First-principles data

Within HSE12s+SOC, CuAgAsO3 in #7 (remark: doubtful) is found to have a reciprocal of the direction-averaged inverse hole effective mass of 4.759 m_0.
Within PBEsol, Ti3Co7 in C2/m is found to have a mean Co-site bond distance (CN = 12) of 2.513 Å.
ordered Mg0.5Hg0.5S in #8 was studied in TPSS, where its computed E_gap equals 1.25 eV.
Within WC, Zr2Nb3CrN6 in #156 (NSP calculation) is found to have a computed E_gap of 0.00 eV.
In experiments on Ag3VO4 (C2/c), the volume is 14.58 Å³/atom (100 K, diffraction). Ag3VO4 in #215 was studied in WC, where its cell volume per atom equals 14.8 Å3/atom.
Within HSE06, ZrHf2Al4 in I4/mmm is found to have a computed E_gap of 0.00 eV.
Within PBEsol, ordered PbMg0.5Hg0.5S2 in #25 (remark: without LO-TO splitting) is found to have a highest Γ-point phonon frequency of 252 cm⁻¹.
NaAc2OsSe6 in #225 was studied in PBEsol, where its enthalpy of formation equals -0.88 eV atom⁻¹.
Cu5Ge in #155 was studied in vdW-DF3-opt2, where its computed E_gap equals 0.00 eV.
RhCoNi2Al4 in #38 was studied in PBEsol, where its enthalpy of formation equals -0.75 eV atom⁻¹.
delafossite YCuO2 in R-3m was studied in r2SCAN, where its cell volume per atom equals 15.3 Å3/atom.
SnGe2STe2 in #164 was studied in PET-MAD-S 1.6 (machine-learned potential), where its enthalpy of formation equals -0.10 eV atom⁻¹.